Relaxed structures from a DFT study of interstitial Mo in LiTaO3 (R3c)

They can include metastable forms and reference structures, such as a clean host or a free molecule. Learned potentials proposed many of the starting structures, and made any amorphous part.

A periodic cell (Li16MoO48Ta16, charge +2, atomic moments summing to 1.8 μB), relaxed in r2SCAN with forces of up to 0.30 eV/Å left:
81
Lattice="5.1374 -8.8982 0 -5.1374 -8.8982 0 -5.1374 -2.9661 -9.201" pbc="T T T"
Li -7.688 -16.306 -9.186
Li -2.586 -16.301 -9.184
Li -5.14 -11.884 -9.184
Ta -7.653 -10.367 -8.517
Ta -2.614 -10.343 -8.512
Ta -5.153 -5.991 -8.516
Ta -5.141 -14.831 -8.355
O -4.223 -19.417 -7.598
O -1.628 -11.741 -7.593
O -4.43 -4.44 -7.591
O -4.144 -16.173 -7.458
O -1.635 -15.059 -7.509
O -6.799 -15.019 -7.457
O -4.47 -13.295 -7.463
O -6.694 -11.683 -7.51
O -4.232 -10.578 -7.52
O -1.948 -8.85 -7.515
O -7.047 -8.846 -7.521
O -4.137 -7.274 -7.519
Li -2.575 -13.381 -6.901
Li -7.673 -13.335 -6.897
Li -0.027 -8.87 -6.906
Li -5.138 -8.896 -6.83
Ta 0.001 -11.87 -6.521
Ta -2.553 -16.361 -6.175
Ta -5.112 -11.829 -6.174
Ta -2.618 -7.411 -6.173
O -0.999 -13.245 -5.264
O -0.704 -10.314 -5.266
O -3.445 -3.135 -5.265
O -3.569 -17.668 -5.198
O -3.218 -14.803 -5.219
O -6.124 -13.181 -5.217
O -3.476 -12.051 -5.192
O -5.762 -10.323 -5.199
O -3.59 -8.727 -5.196
O -6.064 -7.642 -5.193
O -0.941 -7.608 -5.212
O -3.241 -5.875 -5.199
Li -5.138 -14.827 -4.629
Li -7.631 -10.347 -4.592
Li -2.638 -10.332 -4.595
Li -5.144 -6.01 -4.601
Mo -0.005 -11.866 -4.043
Ta -2.608 -13.419 -3.93
Ta -0.045 -8.832 -3.929
Ta -2.494 -4.447 -3.926
Ta -5.141 -8.898 -3.842
O -1.661 -18.018 -2.905
O -1.565 -14.652 -2.91
O -4.22 -13.555 -2.925
O 0.878 -13.452 -2.923
O -1.818 -11.833 -2.922
O 0.935 -10.31 -2.923
O -4.115 -10.222 -2.906
O -1.633 -9.119 -2.909
O 0.648 -7.369 -2.925
O -4.498 -7.346 -2.911
O -1.57 -5.773 -2.923
O -1.941 -2.922 -2.917
Li -5.135 -11.855 -2.295
Li -2.576 -7.413 -2.297
Li 2.572 -7.419 -2.287
Li 0.001 -11.86 -1.69
Ta -0.003 -14.828 -1.558
Ta -2.564 -10.386 -1.558
Ta 2.562 -10.389 -1.557
Ta -0.002 -5.935 -1.605
O -3.573 -11.737 -0.655
O 1.896 -8.836 -0.657
O -3.467 -6.122 -0.652
O -1.017 -16.136 -0.629
O -0.615 -13.299 -0.556
O 1.548 -11.683 -0.556
O -0.937 -10.614 -0.552
O -3.198 -8.855 -0.624
O -0.996 -7.266 -0.633
O 1.645 -6.127 -0.628
O -0.657 -4.407 -0.633
O -0.937 -1.705 -0.619
Li -5.139 -8.894 -0.238

A periodic cell (Li16MoO48Ta16), relaxed in r2SCAN with forces of up to 0.21 eV/Å left:
81
Lattice="5.1374 -8.8982 0 -5.1374 -8.8982 0 -5.1374 -2.9661 -9.201" pbc="T T T"
Li -0.013 -11.883 -9.181
Li -7.663 -7.38 -9.176
Ta -5.046 -14.853 -8.545
Ta -2.517 -10.352 -8.517
Ta -7.748 -10.277 -8.53
Ta -5.122 -5.975 -8.394
O -6.733 -11.688 -7.57
O -4.213 -10.529 -7.592
O -1.86 -8.824 -7.564
O -4.215 -19.432 -7.492
O -4.074 -16.116 -7.49
O -6.714 -15.023 -7.525
O -4.392 -13.298 -7.521
O -1.548 -11.688 -7.54
O -7.056 -8.843 -7.489
O -4.465 -4.395 -7.483
O -1.616 -15.032 -7.446
O -4.116 -7.279 -7.445
Li -5.075 -17.733 -6.875
Li -2.504 -13.356 -6.887
Li -7.688 -13.347 -6.923
Li -5.149 -8.868 -6.866
Ta -5.17 -11.861 -6.44
Ta 0.05 -11.865 -6.221
Ta -2.466 -7.361 -6.234
Ta -2.538 -16.3 -6.084
O -3.416 -8.76 -5.275
O -3.569 -17.623 -5.185
O -3.155 -14.757 -5.162
O -0.995 -13.16 -5.246
O -6.09 -13.122 -5.234
O -3.565 -11.956 -5.237
O -5.717 -10.381 -5.22
O -0.697 -10.349 -5.24
O -6.008 -7.669 -5.198
O -0.859 -7.6 -5.225
O -3.17 -5.86 -5.248
O -3.472 -3.123 -5.206
Li -5.072 -14.823 -4.597
Li -7.653 -10.308 -4.601
Li -5.145 -5.948 -4.621
Mo -2.579 -10.387 -4.109
Ta -2.536 -13.152 -3.918
Li -5.221 -11.893 -3.856
Ta -4.941 -8.992 -3.932
Ta -0.067 -8.946 -3.88
Ta -2.558 -4.449 -3.91
O -1.574 -18.047 -2.909
O -1.527 -14.596 -2.903
O 0.967 -13.557 -2.934
O -4.212 -13.41 -2.921
O 1.01 -10.206 -2.911
O -4.433 -7.404 -2.912
O 0.647 -7.341 -2.907
O -1.522 -5.727 -2.936
O -1.827 -2.94 -2.936
O -4.293 -10.51 -2.775
O -1.681 -11.81 -2.745
O -1.652 -8.914 -2.736
Li -2.538 -16.311 -2.39
Li 0.155 -11.863 -2.207
Li -2.56 -7.289 -2.214
Li 0.042 -3.015 -1.768
Ta -0.032 -14.853 -1.671
Ta 2.654 -10.32 -1.633
Ta 0.06 -5.937 -1.63
Ta -2.557 -10.359 -1.474
O 1.599 -11.699 -0.661
O -0.975 -16.163 -0.637
O -0.57 -13.309 -0.599
O -3.269 -8.825 -0.565
O 1.966 -8.83 -0.644
O -0.995 -7.186 -0.616
O -3.469 -6.102 -0.634
O 1.697 -6.109 -0.648
O -0.593 -4.403 -0.564
O -3.537 -11.723 -0.494
O -0.887 -10.531 -0.523
O -0.92 -1.725 -0.55
Li 0.034 -8.835 -0.217
Li -2.502 -13.341 -0.018

A periodic cell (Li38MoO114Ta38), relaxed in r2SCAN with forces of up to 0.10 eV/Å left:
191
Lattice="7.706 10.3812 4.6005 12.8434 -1.483 -4.6005 -5.1374 11.8642 -4.6005" pbc="T T T"
Li 7.737 10.42 -9.161
O 8.428 8.894 -7.515
O 6.163 10.531 -7.532
O 8.675 11.594 -7.511
Li 5.186 8.902 -6.855
Li 7.758 13.302 -6.907
Li 10.295 8.851 -6.38
Ta 10.292 5.959 -6.197
Ta 2.597 10.345 -6.239
Ta 7.766 10.415 -6.208
Ta 10.277 14.8 -6.202
O 1.548 9.064 -5.253
O -1.012 10.25 -5.252
O 1.866 11.893 -5.277
O 12.21 3.001 -5.206
O 9.291 4.634 -5.23
O 6.797 5.744 -5.229
O 11.932 5.727 -5.233
O 4.484 7.475 -5.227
O 9.656 7.453 -5.173
O 6.697 9.068 -5.245
O 4.203 10.195 -5.225
O 7.083 11.911 -5.227
O 4.113 13.518 -5.207
O 9.265 13.507 -5.221
O 6.783 14.632 -5.21
O 11.923 14.62 -5.229
O 9.645 16.345 -5.226
O 11.853 17.951 -5.22
O 11.852 9.037 -5.097
O 9.349 10.136 -5.148
O 12.132 11.919 -5.142
Li 10.295 2.974 -4.554
Li 7.714 7.449 -4.584
Li 12.867 7.404 -4.556
Li 5.141 11.882 -4.583
Li 12.856 16.293 -4.583
Li 2.545 7.446 -4.533
Li 10.235 11.861 -4.538
Li 7.72 16.299 -4.546
Mo -0.028 11.858 -4.134
Ta 10.297 -0.012 -3.883
Ta 12.846 4.445 -3.882
Ta 7.744 4.472 -3.899
Ta 5.169 8.909 -3.901
Ta 0.015 9.075 -3.914
Li -2.68 10.319 -3.853
Ta -2.41 13.255 -3.923
Ta 2.442 13.301 -3.907
Ta 7.706 13.367 -3.874
Ta 12.828 13.351 -3.855
Ta 10.279 17.763 -3.898
Ta 15.388 17.767 -3.908
Ta 10.295 8.897 -3.772
O 5.811 1.552 -2.959
O 8.631 -0.207 -2.928
O 10.927 1.517 -2.9
O 3.587 3.144 -2.935
O 8.721 3.137 -2.932
O 13.863 3.111 -2.939
O 11.205 4.231 -2.924
O 6.07 4.282 -2.94
O 3.214 5.998 -2.922
O 8.358 5.992 -2.917
O 13.492 5.979 -2.919
O 6.154 7.582 -2.931
O 1.018 7.653 -2.91
O 3.527 8.696 -2.916
O 8.619 8.706 -2.873
O 13.774 8.687 -2.887
O -1.661 8.825 -2.919
O 10.931 10.43 -2.857
O 16.089 10.441 -2.885
O 5.77 10.453 -2.931
O 3.521 12.04 -2.917
O 8.716 12.036 -2.921
O 13.85 12.047 -2.897
O 6.042 13.149 -2.934
O 11.182 13.176 -2.883
O 16.347 13.158 -2.913
O -1.895 14.812 -2.905
O 3.173 14.885 -2.928
O 8.341 14.887 -2.916
O 13.483 14.897 -2.917
O 0.995 16.51 -2.914
O 6.134 16.482 -2.9
O 11.28 16.469 -2.917
O 16.431 16.478 -2.931
O 3.498 17.602 -2.919
O 8.632 17.587 -2.927
O 13.763 17.601 -2.924
O 10.93 19.317 -2.929
O 11.26 7.539 -2.849
O 0.846 10.438 -2.751
O -1.729 11.736 -2.787
O 0.859 13.322 -2.754
Li 7.723 1.493 -2.29
Li 10.274 5.899 -2.265
Li 15.419 5.927 -2.288
Li 0.021 5.989 -2.294
Li 5.118 5.989 -2.264
Li 7.697 10.399 -2.302
Li 12.861 10.392 -2.256
Li 5.107 14.83 -2.285
Li 15.412 14.844 -2.286
Li 10.251 14.853 -2.253
Li 7.718 19.27 -2.29
Li 2.676 10.357 -2.19
Li -0.025 14.945 -2.183
Ta 10.271 2.929 -1.57
Ta 0.043 2.966 -1.558
Ta 5.18 3.031 -1.643
Ta 7.692 7.417 -1.566
Ta 12.857 7.398 -1.558
Ta 17.98 7.418 -1.58
Ta 2.521 7.451 -1.606
Ta 5.094 11.894 -1.61
Ta 10.265 11.902 -1.556
Ta 15.441 11.888 -1.58
Ta 2.58 16.265 -1.611
Ta 12.846 16.321 -1.572
Ta 7.694 16.363 -1.552
Ta -0.008 11.878 -1.478
O 4.206 1.618 -0.711
O 1.942 -0.014 -0.613
O 1.671 2.701 -0.617
O 6.805 2.777 -0.647
O 4.487 4.487 -0.624
O 9.635 4.502 -0.63
O 1.56 6.1 -0.631
O 6.7 6.081 -0.622
O 11.864 6.074 -0.598
O 4.208 7.202 -0.632
O 9.348 7.211 -0.617
O 14.51 7.203 -0.613
O 12.213 8.95 -0.627
O 17.337 8.948 -0.609
O 1.948 8.965 -0.582
O 7.029 8.952 -0.629
O 19.544 10.544 -0.625
O 4.121 10.567 -0.628
O 9.252 10.559 -0.624
O 14.411 10.556 -0.629
O 6.763 11.682 -0.634
O 11.92 11.679 -0.619
O 17.07 11.674 -0.6
O 4.493 13.416 -0.623
O 9.605 13.414 -0.599
O 14.782 13.416 -0.623
O 1.553 15.011 -0.589
O 6.713 15.006 -0.609
O 11.845 15 -0.615
O 4.223 16.108 -0.628
O 9.357 16.12 -0.616
O 1.949 17.854 -0.639
O 7.076 17.878 -0.602
O 4.172 19.498 -0.613
O 1.655 20.57 -0.623
O 1.647 11.713 -0.512
Li 10.278 8.913 -0.142
Li 2.559 4.425 0.023
Li 5.095 8.892 0.017
Li 15.417 8.9 -0.004
Li 2.575 13.387 0.036
Li 12.855 13.361 -0.005
Li 5.15 17.802 -0.005
Li 7.701 4.43 0.056
Li 7.695 13.383 0.053
Ta 10.262 5.895 0.694
Ta 5.117 5.955 0.704
Ta 2.565 10.409 0.75
Ta 7.641 10.437 0.667
Ta 12.875 10.402 0.697
Ta 5.162 14.847 0.725
Ta 10.277 14.861 0.723
O 10.942 7.463 1.638
O 8.64 9.035 1.62
O 11.169 10.216 1.62
O 3.482 5.708 1.672
O 5.77 7.477 1.675
O 3.58 9.07 1.693
O 13.835 9.056 1.658
O 6.045 10.199 1.683
O 8.347 11.907 1.673
O 6.156 13.527 1.68
O 8.643 14.632 1.704
O 5.801 16.4 1.659
Li 7.651 7.373 2.335
Li 10.287 11.915 2.312
Li 5.156 11.894 2.353
Ta 10.201 8.909 2.785

A periodic cell (Li16MoO48Ta16, charge +1, atomic moments summing to 0.9 μB), relaxed in r2SCAN with forces of up to 0.25 eV/Å left:
81
Lattice="5.1374 -8.8982 0 -5.1374 -8.8982 0 -5.1374 -2.9661 -9.201" pbc="T T T"
Li -0.004 -11.876 -9.186
Li -7.653 -7.392 -9.198
Ta -5.096 -14.847 -8.499
Ta -2.513 -10.357 -8.513
Ta -7.733 -10.283 -8.539
Ta -5.124 -5.991 -8.402
O -6.718 -11.686 -7.566
O -4.21 -10.543 -7.598
O -4.202 -19.447 -7.502
O -4.1 -16.134 -7.481
O -6.735 -15.04 -7.495
O -1.627 -15.031 -7.468
O -4.398 -13.312 -7.509
O -1.537 -11.697 -7.545
O -7.057 -8.837 -7.49
O -1.886 -8.837 -7.53
O -4.448 -4.407 -7.503
O -4.125 -7.287 -7.431
Li -5.105 -17.774 -6.873
Li -7.682 -13.353 -6.904
Li -2.5 -13.351 -6.906
Li -5.153 -8.893 -6.898
Ta -5.164 -11.856 -6.427
Ta 0.07 -11.893 -6.251
Ta -2.5 -7.406 -6.184
Ta -2.588 -16.298 -6.128
O -0.976 -13.189 -5.26
O -0.641 -10.351 -5.277
O -3.551 -17.624 -5.175
O -3.168 -14.766 -5.174
O -6.081 -13.11 -5.225
O -3.533 -11.97 -5.237
O -5.704 -10.36 -5.22
O -3.445 -8.792 -5.16
O -6.014 -7.644 -5.207
O -0.876 -7.629 -5.216
O -3.163 -5.873 -5.223
O -3.462 -3.144 -5.217
Li -5.09 -14.831 -4.591
Li -7.678 -10.35 -4.625
Li -5.126 -5.914 -4.613
Mo -2.44 -10.438 -4.141
Ta -2.509 -13.201 -3.937
Li -5.189 -11.867 -3.867
Ta -0.035 -8.962 -3.872
Ta -5.146 -8.871 -3.914
Ta -2.552 -4.44 -3.901
O -1.615 -18.001 -2.919
O -1.514 -14.621 -2.915
O 0.975 -13.543 -2.918
O -4.198 -13.399 -2.932
O -4.217 -10.361 -2.896
O 1.014 -10.232 -2.898
O -4.45 -7.386 -2.913
O 0.645 -7.346 -2.902
O -1.515 -5.719 -2.937
O -1.809 -2.909 -2.942
O -1.665 -8.93 -2.763
O -1.719 -11.85 -2.723
Li -2.569 -16.285 -2.33
Li 0.138 -11.875 -2.195
Li -2.558 -7.285 -2.235
Li 0.073 -2.966 -1.797
Ta -0.033 -14.824 -1.641
Ta 2.619 -10.377 -1.584
Ta 0.068 -5.927 -1.64
Ta -2.532 -10.347 -1.473
O -0.97 -16.151 -0.628
O -0.586 -13.29 -0.591
O 1.595 -11.705 -0.634
O -3.258 -8.825 -0.566
O 1.976 -8.841 -0.645
O -0.993 -7.175 -0.622
O -3.471 -6.1 -0.634
O 1.702 -6.115 -0.649
O -0.582 -4.383 -0.582
O -0.91 -1.713 -0.573
O -3.543 -11.698 -0.527
O -0.88 -10.521 -0.516
Li 0.046 -8.811 -0.202
Li -2.526 -13.341 -0.009

A periodic cell (Li38MoO114Ta38, charge +1, atomic moments summing to 0.9 μB), relaxed in r2SCAN:
191
Lattice="7.706 10.3812 4.6005 12.8434 -1.483 -4.6005 -5.1374 11.8642 -4.6005" pbc="T T T"
O 8.446 8.938 -7.545
O 6.175 10.526 -7.543
O 8.637 11.665 -7.531
Li 5.178 8.887 -6.87
Li 7.708 13.35 -6.848
Li 10.32 8.907 -6.423
Ta 2.616 10.311 -6.26
Ta 10.294 5.969 -6.198
Ta 7.722 10.363 -6.182
Ta 10.272 14.82 -6.192
O 1.586 9.02 -5.267
O -0.972 10.239 -5.263
O 1.932 11.889 -5.322
O 12.203 3.006 -5.219
O 9.291 4.652 -5.23
O 6.794 5.733 -5.222
O 11.938 5.736 -5.241
O 4.493 7.47 -5.23
O 9.659 7.478 -5.197
O 6.717 9.047 -5.239
O 11.836 9.08 -5.155
O 4.228 10.174 -5.244
O 9.359 10.162 -5.192
O 7.084 11.895 -5.232
O 4.128 13.517 -5.205
O 9.265 13.507 -5.23
O 6.789 14.62 -5.226
O 11.918 14.623 -5.233
O 9.629 16.353 -5.229
O 11.856 17.941 -5.232
O 12.144 11.926 -5.149
Li 10.282 2.983 -4.557
Li 7.724 7.417 -4.567
Li 12.859 7.427 -4.583
Li 5.148 11.867 -4.587
Li 7.706 16.301 -4.555
Li 12.87 16.293 -4.587
Li 2.562 7.406 -4.546
Li 10.246 11.867 -4.543
Mo 0.111 11.815 -4.179
Ta 10.302 -0.007 -3.89
Ta 7.73 4.461 -3.889
Ta 12.838 4.453 -3.88
Ta 5.142 8.896 -3.882
Ta 0.04 9.015 -3.94
Li -2.642 10.358 -3.882
Ta 2.486 13.283 -3.913
Ta -2.615 13.379 -3.925
Ta 7.711 13.355 -3.877
Ta 12.832 13.352 -3.859
Ta 10.283 17.757 -3.907
Ta 15.4 17.77 -3.913
Ta 10.286 8.904 -3.794
O 10.955 19.312 -2.958
O 8.644 -0.224 -2.947
O 5.793 1.531 -2.938
O 10.927 1.518 -2.906
O 3.573 3.12 -2.908
O 8.723 3.129 -2.935
O 13.854 3.119 -2.941
O 6.074 4.244 -2.916
O 11.199 4.237 -2.929
O 3.221 5.988 -2.924
O 8.355 5.991 -2.924
O 13.496 5.981 -2.926
O 1.027 7.616 -2.929
O 6.149 7.575 -2.932
O 11.272 7.558 -2.884
O 3.513 8.699 -2.917
O 8.618 8.707 -2.895
O 13.774 8.693 -2.909
O -1.645 8.838 -2.938
O 5.773 10.44 -2.936
O 10.932 10.436 -2.878
O 16.086 10.435 -2.893
O -1.647 11.889 -2.943
O 3.528 12.014 -2.914
O 8.719 12.033 -2.924
O 13.856 12.049 -2.901
O 6.044 13.137 -2.943
O 11.188 13.176 -2.888
O 16.355 13.155 -2.92
O -1.918 14.844 -2.919
O 3.182 14.879 -2.919
O 8.345 14.879 -2.922
O 13.489 14.902 -2.923
O 1 16.507 -2.914
O 6.145 16.482 -2.917
O 11.286 16.469 -2.92
O 16.443 16.49 -2.936
O 3.503 17.601 -2.924
O 8.641 17.584 -2.932
O 13.784 17.605 -2.918
O 0.847 13.315 -2.796
O 0.805 10.393 -2.74
Li 7.719 1.474 -2.293
Li 10.275 5.913 -2.278
Li 15.42 5.931 -2.293
Li 0.02 5.985 -2.299
Li 5.128 5.958 -2.268
Li 7.701 10.395 -2.3
Li 12.862 10.392 -2.267
Li 5.119 14.826 -2.304
Li 10.258 14.845 -2.252
Li 15.422 14.85 -2.279
Li 7.722 19.258 -2.319
Li 2.664 10.347 -2.177
Li -0.034 14.937 -2.209
Ta 10.271 2.933 -1.575
Ta -0.024 2.984 -1.613
Ta 5.152 2.99 -1.61
Ta 2.524 7.432 -1.599
Ta 7.694 7.411 -1.572
Ta 12.862 7.401 -1.57
Ta 17.987 7.411 -1.584
Ta 5.106 11.886 -1.607
Ta 10.279 11.892 -1.562
Ta 15.445 11.885 -1.585
Ta 2.577 16.265 -1.624
Ta 7.709 16.345 -1.567
Ta 12.851 16.312 -1.574
Ta 0.031 11.9 -1.488
O 1.958 0.006 -0.632
O 4.218 1.578 -0.599
O 1.673 2.732 -0.65
O 6.788 2.745 -0.638
O 4.484 4.475 -0.617
O 9.633 4.499 -0.632
O 1.557 6.095 -0.633
O 6.699 6.078 -0.628
O 11.858 6.081 -0.62
O 4.208 7.197 -0.637
O 9.351 7.209 -0.628
O 14.512 7.203 -0.624
O 12.217 8.948 -0.638
O 17.353 8.946 -0.626
O 1.948 8.964 -0.598
O 7.038 8.95 -0.636
O 19.561 10.542 -0.634
O 4.127 10.559 -0.627
O 9.26 10.555 -0.629
O 14.423 10.555 -0.628
O 6.772 11.676 -0.64
O 11.933 11.671 -0.626
O 17.082 11.668 -0.613
O 4.501 13.411 -0.628
O 9.62 13.406 -0.602
O 14.792 13.411 -0.623
O 1.556 15.016 -0.595
O 6.716 14.999 -0.619
O 11.856 14.993 -0.605
O 4.23 16.11 -0.63
O 9.364 16.102 -0.623
O 1.968 17.863 -0.638
O 7.079 17.862 -0.613
O 4.192 19.513 -0.612
O 1.662 20.563 -0.634
O 1.664 11.726 -0.538
Li 10.282 8.913 -0.146
Li 7.696 4.418 0.039
Li 2.559 4.478 0.018
Li 5.111 8.888 0.012
Li 15.432 8.897 -0.022
Li 12.865 13.348 0.012
Li 2.588 13.394 0.036
Li 7.708 13.376 0.013
Li 5.156 17.814 -0.012
Li 2.566 22.237 -0.001
Ta 10.264 5.895 0.687
Ta 5.12 5.951 0.701
Ta 2.578 10.395 0.748
Ta 7.653 10.427 0.663
Ta 12.884 10.387 0.69
Ta 10.286 14.843 0.726
Ta 5.15 14.874 0.698
O 10.947 7.464 1.63
O 8.657 9.035 1.619
O 11.178 10.211 1.611
O 3.481 5.713 1.668
O 5.775 7.473 1.665
O 13.848 9.041 1.654
O 3.578 9.062 1.688
O 6.051 10.186 1.67
O 8.344 11.907 1.666
O 6.152 13.525 1.672
O 8.64 14.634 1.691
O 5.802 16.405 1.654
Li 7.663 7.378 2.324
Li 5.142 11.871 2.337
Li 10.261 11.88 2.281
Ta 10.221 8.911 2.783

A periodic cell (Li16MoO48Ta16, charge +1, atomic moments summing to 0.9 μB), relaxed in r2SCAN with forces of up to 0.20 eV/Å left:
81
Lattice="5.1374 -8.8982 0 -5.1374 -8.8982 0 -5.1374 -2.9661 -9.201" pbc="T T T"
Li -0.022 -11.878 -9.165
Li -7.662 -7.371 -9.187
Ta -5.046 -14.83 -8.55
Ta -7.724 -10.32 -8.502
Ta -2.515 -10.348 -8.511
Ta -5.107 -5.945 -8.389
O -6.705 -11.7 -7.553
O -4.19 -10.536 -7.558
O -1.862 -8.812 -7.562
O -4.193 -19.437 -7.474
O -4.077 -16.125 -7.522
O -6.716 -15.01 -7.536
O -1.617 -15.022 -7.451
O -4.397 -13.295 -7.526
O -1.529 -11.672 -7.529
O -7.037 -8.847 -7.494
O -4.467 -4.38 -7.463
O -4.112 -7.26 -7.449
Li -5.082 -17.726 -6.901
Li -7.683 -13.338 -6.915
Li -2.492 -13.327 -6.902
Li -5.108 -8.868 -6.856
Ta -5.137 -11.851 -6.394
Ta -2.458 -7.343 -6.251
Ta 0.039 -11.846 -6.187
Ta -2.521 -16.321 -6.146
O -3.463 -8.722 -5.296
O -3.554 -17.626 -5.21
O -3.187 -14.769 -5.185
O -1.009 -13.153 -5.226
O -6.08 -13.111 -5.21
O -3.516 -11.984 -5.166
O -5.695 -10.374 -5.218
O -0.71 -10.323 -5.205
O -6.021 -7.649 -5.201
O -0.855 -7.591 -5.229
O -3.153 -5.846 -5.248
O -3.482 -3.119 -5.184
Li -5.113 -14.819 -4.591
Li -7.635 -10.317 -4.582
Li -5.101 -5.942 -4.624
Mo -2.64 -10.286 -4.147
Ta -2.538 -13.372 -3.895
Ta -4.982 -8.934 -3.906
Ta 0.013 -8.885 -3.886
Ta -2.563 -4.449 -3.898
Li -5.23 -11.892 -3.831
O -1.589 -18.036 -2.907
O -1.541 -14.67 -2.914
O 0.943 -13.556 -2.934
O -4.216 -13.447 -2.914
O -1.824 -11.834 -2.889
O 1.021 -10.2 -2.921
O -4.421 -7.384 -2.906
O 0.677 -7.326 -2.92
O -1.529 -5.735 -2.923
O -1.826 -2.939 -2.927
O -4.322 -10.506 -2.81
O -1.582 -8.958 -2.762
Li -2.527 -16.343 -2.351
Li 0.08 -11.846 -2.261
Li -2.533 -7.315 -2.221
Li 0.038 -3.019 -1.768
Ta 0.027 -14.838 -1.607
Ta 2.649 -10.333 -1.621
Ta 0.037 -5.932 -1.589
Ta -2.587 -10.353 -1.518
O 1.592 -11.703 -0.667
O -0.962 -16.152 -0.628
O -0.596 -13.304 -0.626
O -0.904 -10.575 -0.587
O -3.265 -8.819 -0.585
O 1.972 -8.832 -0.632
O -0.994 -7.219 -0.617
O -3.457 -6.107 -0.615
O 1.689 -6.112 -0.636
O -0.598 -4.407 -0.559
O -3.551 -11.712 -0.507
O -0.918 -1.719 -0.549
Li 0.034 -8.873 -0.216
Li -2.513 -13.334 -0.01

A periodic cell (Li16MoO48Ta16, charge +1, net moment 1 μB), relaxed in HSE06 with forces of up to 0.16 eV/Å left:
81
Lattice="5.1374 -8.8982 0 -5.1374 -8.8982 0 -5.1374 -2.9661 -9.201" pbc="T T T"
Ta -5.107 -14.848 -8.494
Ta -2.513 -10.359 -8.513
Ta -7.734 -10.287 -8.536
Ta -5.121 -5.988 -8.406
O -6.71 -11.673 -7.558
O -4.198 -10.555 -7.593
O -4.191 -19.461 -7.502
O -4.103 -16.122 -7.477
O -6.727 -15.052 -7.489
O -1.616 -15.038 -7.471
O -4.419 -13.314 -7.506
O -1.536 -11.68 -7.54
O -7.071 -8.838 -7.491
O -1.909 -8.84 -7.526
O -4.464 -4.407 -7.5
O -4.124 -7.269 -7.43
Li -5.111 -17.783 -6.879
Li -7.684 -13.357 -6.913
Li -2.505 -13.351 -6.913
Li -5.155 -8.896 -6.91
Ta -5.161 -11.85 -6.42
Ta 0.06 -11.892 -6.245
Ta -2.505 -7.414 -6.176
Ta -2.591 -16.297 -6.133
O -0.976 -13.184 -5.253
O -0.616 -10.338 -5.264
O -3.55 -17.608 -5.168
O -3.148 -14.769 -5.171
O -6.079 -13.088 -5.216
O -3.533 -11.985 -5.223
O -5.695 -10.365 -5.215
O -6.022 -7.657 -5.204
O -0.888 -7.635 -5.209
O -3.144 -5.879 -5.218
O -3.48 -3.16 -5.218
O -3.452 -8.781 -5.148
Li -5.084 -14.828 -4.598
Li -7.684 -10.359 -4.636
Li -5.124 -5.919 -4.617
Mo -2.437 -10.434 -4.136
Ta -2.509 -13.197 -3.937
Li -5.186 -11.866 -3.877
Ta -0.033 -8.959 -3.872
Ta -5.149 -8.875 -3.91
Ta -2.548 -4.44 -3.901
O -1.608 -18.009 -2.919
O -1.51 -14.61 -2.916
O 0.987 -13.549 -2.915
O -4.182 -13.407 -2.927
O -4.191 -10.347 -2.903
O 1.011 -10.214 -2.894
O -4.469 -7.393 -2.91
O 0.636 -7.342 -2.906
O -1.513 -5.707 -2.931
O -1.826 -2.907 -2.94
O -1.649 -8.953 -2.766
O -1.743 -11.848 -2.725
Li -2.572 -16.285 -2.344
Li -2.557 -7.298 -2.252
Li 0.129 -11.876 -2.21
Li 0.079 -2.962 -1.809
Ta -0.034 -14.823 -1.643
Ta 2.616 -10.378 -1.579
Ta 0.067 -5.928 -1.637
Ta -2.527 -10.345 -1.472
O -0.972 -16.133 -0.624
O -0.574 -13.294 -0.593
O 1.587 -11.689 -0.63
O -3.235 -8.826 -0.564
O 1.989 -8.846 -0.642
O -0.99 -7.163 -0.622
O -3.48 -6.116 -0.635
O 1.691 -6.126 -0.648
O -0.566 -4.38 -0.584
O -0.918 -1.718 -0.577
O -3.546 -11.677 -0.524
O -0.892 -10.533 -0.513
Li 0.045 -8.815 -0.211
Li -2.529 -13.341 -0.022
Li -2.517 -4.429 -0.01
Li 0.002 -0.012 0
